First-principles data

Crystal; Space group; System; Method; Theoretical smallest direct gap [eV]; observed
r-BN; -; sheet, 1 monolayer; r2SCAN+rVV10; 5.389; BN (hexagonal layered, P63/mmc): smallest direct gap = 6.36 eV (film, 300 K, photocurrent excitation spectroscopy)
GaN; R-3m; -; HSE06@PBE; 1.909; GaN (hexagonal, P63mc): band gap = 3.4 eV